Computed values

Task: estimate the DFT-r2SCAN result for CoFe2V3O8 [R-3m].
Answer: highest magnetic moment on any atom 3.52 μB, μ<sub>0M</sub> 0.32 T, abs(P(E<sub>F</sub>)) 100 % and FM stabilisation energy against the most favourable competing order -205 meV per magnetic atom

Q: What does DFT-PBE give for Pb<sub>2</sub>BrF<sub>3</sub> [P31m]?
A: The ΔH<sub>f</sub> is -1.99 eV/atom.

Task: estimate the r2SCAN+U result for Li2Co2(SO4)3 [P1].
Answer: ΔH<sub>f</sub> -1.72 eV/atom

Q: What does r2SCAN+rVV10 give for the cesium molybdenum technetium arsenide CsMoTc<sub>2</sub>As<sub>3</sub> [P2<sub>1</sub>/m]?
A: The mean atomic volume is 25.3 Å³ per atom.

Task: estimate the DFT-r2SCAN result for Gd<sub>2</sub>O<sub>2</sub>Se [P-3m1].
Answer: highest magnetic moment on any atom 6.86 μB, μ<sub>0M</sub> 0.00 T and FM stabilisation energy against the most favourable competing order -6 meV per magnetic atom

Task: estimate the DFT-r2SCAN result for LiThON [R-3m].
Answer: theoretical density 8.03 g/cm3 and cohesive energy 6.02 eV/atom

Q: What does DFT-HSE06 give for BiHgOSeF [P4/nmm]?
A: The calculated smallest valence-to-conduction band separation at the same k-point is 2.28 eV.

Q: What does DFT-r2SCAN give for MgRh2Tl [I4/mmm]?
A: The magnetic moment is 0.00 Bohr magnetons per atom.

Q: What does DFT-HSE06 give for the yttrium manganese iron oxide Y<sub>4</sub>MnFe<sub>3</sub>O<sub>12</sub> [P2<sub>1</sub>/c]?
A: The highest magnetic moment on any atom is 3.97 μB, the μ<sub>0M</sub> is 0.00 T and the FM stabilisation energy against the most favourable competing order is -232 meV per magnetic atom.

Q: What does DFT-r2SCAN give for Cu<sub>2</sub>SiO<sub>4</sub> [I-42m]?
A: The shear modulus G is 51 GPa and the tensile modulus is 133 GPa.

Task: estimate the DFT-r2SCAN result for Mg2Mn4Fe5Ge9 [Cmm2].
Answer: mean atomic volume 14.2 Å³ per atom

Task: estimate the r2SCAN+D4 result for SbAs<sub>2</sub>S<sub>3</sub>I<sub>3</sub> [P2<sub>1</sub>].
Answer: ΔH<sub>f</sub> -0.23 eV/atom

Q: What does GW (G0W0 from HSE06) give for rhombohedral CH<sub>3</sub>NH<sub>3</sub>GeCl<sub>3</sub>?
A: The calculated bandgap is 5.05 eV.

Q: What does DFT-PBE give for LaZnPO [R-3m]?
A: The ΔH<sub>f</sub> is -1.89 eV/atom.

Q: What does DFT-r2SCAN give for intermetallic Y<sub>4</sub>Ga<sub>3</sub> [P4/mmm]?
A: The theoretical density is 5.29 g/cm3, the ΔE vs. competing phases is 117 meV atom⁻¹, the cohesive energy is 4.14 eV/atom and the density of states at the Fermi energy is 0.51 per eV per atom.

Task: estimate the DFT-PBE result for the potassium sodium thallium antimonide K<sub>2</sub>NaTlSb<sub>2</sub> [Ibam].
Answer: ΔH<sub>f</sub> -0.37 eV/atom

Q: What does r2SCAN+rVV10 give for the potassium chromium selenide KCrSe<sub>2</sub> [R-3m]?
A: The theoretical density is 4.47 g/cm3, the ΔE vs. competing phases is -63 meV atom⁻¹ and the cohesive energy is 3.65 eV/atom.

Q: What does r2SCAN+U give for the holmium cobalt protactinium oxide Ho<sub>2</sub>CoPa<sub>4</sub>O<sub>14</sub> [C2]?
A: The theoretical density is 9.67 g/cm3 and the ΔE vs. competing phases is 5 meV atom⁻¹.

Task: estimate the r2SCAN+rVV10 result for the sodium fluoride NaF [I4<sub>1</sub>md].
Answer: mean atomic volume 12.0 Å³ per atom
Measurements on NaF (Fm-3m) find a volume of 12.44 Å³/atom (303 K, diffraction).

Q: What does r2SCAN+rVV10 give for BaLa2ThSe6 [Pmc21]?
A: The weight loss as selenium in the first decomposition step is 7.0 %.

Q: What does DFT-r2SCAN give for the scandium beryllium silicide Sc<sub>3</sub>Be<sub>2</sub>Si<sub>4</sub> [P-62m]?
A: The theoretical density is 3.16 g/cm3, the ΔE vs. competing phases is -26 meV atom⁻¹, the cohesive energy is 4.88 eV/atom and the density of states at the Fermi energy is 0.28 per eV per atom.

Q: What does DFT-r2SCAN give for the lithium lutetium cobalt carbide LiLu<sub>3</sub>Co<sub>2</sub>C<sub>3</sub> [Cccm]?
A: The mean atomic volume is 14.6 Å³ per atom.

Q: What does DFT-r2SCAN give for WTc3 [P63/mmc]?
A: The theoretical density is 13.51 g/cm3, the cohesive energy is 6.55 eV/atom and the density of states at the Fermi energy is 1.16 per eV per atom.

Q: What does r2SCAN+U give for the bismuth chromium oxide BiCrO<sub>3</sub> [R3c]?
A: The energy difference ΔE = E(AFM) − E(FM) with both states in the same structure is -20.8 meV per magnetic atom, the Δ(E<sub>AFM</sub> − E<sub>FM</sub>) per +1% volumetric strain is 1.70 meV per magnetic atom, the (V_↑↑ − V_↑↓)/V_↑↓ is 0.33 %, the ratio of local moment magnitudes in the ferromagnetic state to those in the antiferromagnetic state is 1.01, the proportion of the energy gain from antiparallel spin ordering removed by expanding the cell volume by 1% is 8.2 % and the stabilisation energy of antiparallel over parallel spin order on the same fixed structure is 21 meV per magnetic atom.

Task: estimate the r2SCAN+U+rVV10 result for the manganese vanadium fluoride MnVF<sub>8</sub> [P2<sub>1</sub>].
Answer: mean atomic volume 13.8 Å³ per atom

Task: estimate the DFT-PBEsol result for LiCuFe2Te2Se2 [P2221].
Answer: magnetic moment 0.00 Bohr magnetons per atom

Task: estimate the DFT-r2SCAN result for the uranium plutonium niobium oxide U<sub>2</sub>Pu<sub>3</sub>Nb<sub>2</sub>O<sub>12</sub> [C2/m].
Answer: theoretical density 9.54 g/cm3 and cohesive energy 6.86 eV/atom

Q: What does r2SCAN0 give for the thallium cadmium zirconium fluoride TlCdZrF<sub>7</sub> [Cmcm]?
A: The calculated smallest valence-to-conduction band separation at the same k-point is 7.48 eV, the calculated E<sub>gap</sub> with SO coupling is 7.22 eV, the theoretical density is 5.63 g/cm3 and the ΔE vs. competing phases is 0 meV atom⁻¹.

Task: estimate the DFT-r2SCAN result for intermetallic Ti<sub>9</sub>Ni<sub>7</sub> [Amm2] (without spin polarization).
Answer: ΔH<sub>f</sub> -0.24 eV/atom

Task: estimate the PBE linear response, Monte Carlo result for Heusler Co<sub>2</sub>MnGe (transition: Curie).
Answer: Curie temperature from linear response 997 K
Experimentally, it has a Curie temperature of 905 K.

Q: What does DFT-r2SCAN give for the sodium rhodium oxide Na<sub>2</sub>RhO<sub>3</sub> [C2/m]?
A: The mean atomic volume is 11.1 Å³ per atom.

Task: estimate the DFT-r2SCAN result for the iron arsenide Fe<sub>3</sub>As [Pm-3m].
Answer: theoretical density 7.89 g/cm3, cohesive energy 4.27 eV/atom and density of states at the Fermi energy 0.388 per eV per atom